First-principles data

## Fe2CoNiB2 (Cm)
GGA-PBEsol results
a: 7.035 angstrom
b lattice parameter: 4.159 angstrom
unit-cell edge length c: 4.977 angstrom
crystal density: 8.084 g cm⁻³
average nearest-neighbor distance ⟨dNN⟩: 2.092 angstrom
∠(a, c) of the conventional cell: 134.9 deg

## Tl2SnCl6 (Fm-3m)
optB88-vdW results
remark: doubtful
harmonic mean of the directional hole effective masses: 1.585 m_0

## AlF3 (Pm-3m), +3% uniaxial strain along [001], other dimensions held
PET-OMat-S (machine-learned potential) results
ΔE vs. the undeformed cell: 9.048 meV atom⁻¹
uniaxial stress (tension positive): 7.711 GPa

## RhNiAl2 (P4/mmm), at 4.5 GPa
RPBE results
DOS near EF (about ±0.2 eV): 0.425 states/eV per atom
average electron speed at the Fermi level: 4.719 10⁵ m/s

## pyrochlore Cd2Nb2O7
MACE-MPA-0 (machine-learned potential) results
V/N: 13.4 Å³ per atom
measured: volume = 12.67 Å³/atom (diffraction)

## BAs (P63/mmc)
GFN1-xTB (tight binding) results
lowest zone-center optical phonon frequency (negative if imaginary): -205.1 cm⁻¹

## Ca2ZrSnO6 (P4/mmm), at 7.5 GPa
rigid-ion Morse (force field) results
V/N: 13.0 Å³ per atom

## ZrNbMn (Imma), -0.8% uniaxial strain along [001]
GGA-PBE results
a: 5.315 angstrom
b lattice parameter: 5.539 angstrom
unit-cell edge length c: 7.036 angstrom
crystal density: 7.667 g cm⁻³
average nearest-neighbor distance ⟨dNN⟩: 2.698 angstrom
shortest center-to-vertex distance in the Nb coordination polyhedron: 2.603 angstrom

## CdZn3S2Se2 (P3m1), ε_biax = -2.4% in the (0001) plane
HSE06@PBE results
calculated band gap: 1.47 eV

## orthorhombic ZnGeN2 (Pna21)
r²SCAN results
calculated band gap: 2.18 eV
measured: band gap = 3.3 eV (approximate value)

## Ni3Au4 (Cm), spin-polarized, FM
GGA-PBEsol results
a: 9.327 angstrom
b lattice parameter: 2.786 angstrom
unit-cell edge length c: 7.645 angstrom
crystal density: 16.12 g cm⁻³
average nearest-neighbor distance ⟨dNN⟩: 2.553 angstrom
∠(a, c) of the conventional cell: 90.00 deg

## TaSTe (P-6m2)
LDA results
remark: doubtful: it includes the strain energy of another functional's geometry
E_form: -0.72 eV atom⁻¹

## TaWMo2S8 (Imm2), +3.6% biaxial strain in the (010) plane, other dimensions held
GFN1-xTB (tight binding) results
calculated band gap: 0.00 eV

## CaMgBiF (P4/nmm)
r²SCAN results
calculated minimum direct energy gap: 1.241 eV

## ordered PdSe0.5Te0.5, 2D sheet
HSE results
remark: doubtful: this k-mesh is coarse for a metal
work function: 5.29 eV

## Sr2TaSnO6 (P4/mmm)
MACE-MPA-0 (machine-learned potential) results
elastic modulus C44: 55.97 GPa
isotropic Poisson ratio (VRH): 0.160
longitudinal acoustic velocity (polycrystalline average): 4.848 km s⁻¹
polycrystalline shear wave velocity: 3.085 km s⁻¹
ΘD (elastic): 418.4 K

## NiRu2Zn (P4/mmm)
MACE-MPA-0 (machine-learned potential) results
bulk modulus B: 185 GPa

## MgZn2O3 (F222)
rigid-ion Morse (force field) results
V/N: 11.8 Å³ per atom

## RuIrO4 (P21/c)
r²SCAN results
V/N: 9.6 Å³ per atom

## MgMnZnN3 (Cc), spin-polarized, FM
GGA-PBE results
DOS near EF (about ±0.4 eV): 0.226 states/eV per atom
spin polarisation in the vicinity of the Fermi level: 15.84 %
largest single-site spin moment (m_max): 1.499 μB

## B20 RuSi
PET-MAD-S 1.6 (machine-learned potential) results
Hill shear modulus: 69.88 GPa
modulus of elasticity (Hill average): 183.3 GPa
elastic modulus C11: 219.6 GPa
elastic modulus C12: 133.5 GPa
elastic modulus C44: 96.67 GPa
isotropic Poisson ratio (VRH): 0.312

## WMoS2Se2 (Cm), ε_biax = +1% in the (100) plane
PBE+D3(BJ) results
V/N: 18.8 Å³ per atom

## ZrTaTi2Si4 (Pmmm), ε_biax = -2.4% in the (100) plane
GGA-PBEsol results
distance from zirconium to the furthest atom in its first coordination sphere: 2.877 angstrom
out-of-plane strain normal to (100): 2.481 %

## PtCuAl4 (P4/mmm), at 6 GPa
EAM (force field) results
V/N: 16.1 Å³ per atom